Computed values

Task: estimate the PBE result for In_Zn in CsCl-type AuZn (1 of 16 replaced).
Answer: lattice constant a 3.205 Å, mean distance from the doped site to its 8 nearest neighbours 2.868 Å and change in volume per atom 1.775 %

Task: estimate the PBEsol result for monoclinic TaNbO5 (Pm, No. 6).
Answer: lattice constant a 3.841 Å, lattice constant b 3.855 Å, lattice constant c 6.771 Å and β of the conventional cell 106.0 °

Task: estimate the r²SCAN result for alpha-Ga4GeO8.
Answer: lattice constant a 12.25 Å, lattice constant b 3.011 Å, lattice constant c 9.419 Å and β of the conventional cell 125.1 °
Measurements on Ga4GeO8 (C2/m) find a = 12.169, b = 3.005, c = 9.414 Å (diffraction, on the paper's own axes).

Task: estimate the PBEsol result for O_C in rhombohedral Hf2CH (R-3m, No. 166) (1 of 7 replaced).
Answer: lattice constant a 3.245 Å, lattice constant c 15.54 Å, mean distance from the doped site to its 6 nearest neighbours 2.241 Å and change in volume per atom -1.029 %

Task: estimate the LDA result for Ga_Ge (site 4 of 4) in trigonal Sn3Ge4Si5 (P3m1, No. 156) (1 of 12 replaced).
Answer: lattice constant a 4.033 Å, lattice constant c 20.18 Å and change in volume per atom -0.225 %

Q: What does PBEsol give for vanadium replacing titanium (site 2 of 3) in trigonal TiSiC2 (P3m1, No. 156) (1 of 9 replaced)?
A: The lattice constant a is 3.164 Å, the lattice constant c is 15.88 Å, the mean distance from the doped site to its 4 nearest neighbours is 1.908 Å and the change in volume per atom is -0.778 %.

Task: estimate the PBEsol result for orthorhombic LiHS (Ama2, No. 40).
Answer: lattice constant a 6.105 Å, lattice constant b 5.512 Å and lattice constant c 5.426 Å
Experimentally, it has a = 6.157, b = 5.618, c = 5.515 Å (diffraction, on the paper's own axes).

Q: What does PBEsol give for a (001) surface slab of LiI (thickness: approx. 15 Å)?
A: The lattice constant a is 4.183 Å, the mean distance to the nearest neighbour is 2.877 Å and the height between the outermost atoms is 11.98 Å.